Simulation summary

Compound  Space group  Case  lab value  Method  Ionization potential [eV]
monoclinic SbPO$_{4}$  P2$_{1}$/m  sheet, 1 ML  -  r²SCAN+D3(BJ)  6.98
(11$\bar{2}$0) rhombohedral ordered Sc$_{0.75}$Al$_{0.25}$N surface  R$\bar{3}$m  slab thickness = 6.2 Å  -  SCAN  3.79
(11$\bar{2}$0) trigonal cadmium zinc telluride Cd$_{2}$ZnTe$_{3}$ surface  P3m1  slab thickness = 9.2 Å  -  HSE06@PBE  5.76
orthorhombic CsPbBr3  Pnma  (010) surface, 4.5 Å film  CsPbBr3 (perovskite, Pnma): ionisation energy 5.5 eV (film, ultraviolet photoelectron spectroscopy)  PBE+D3(BJ)  6.19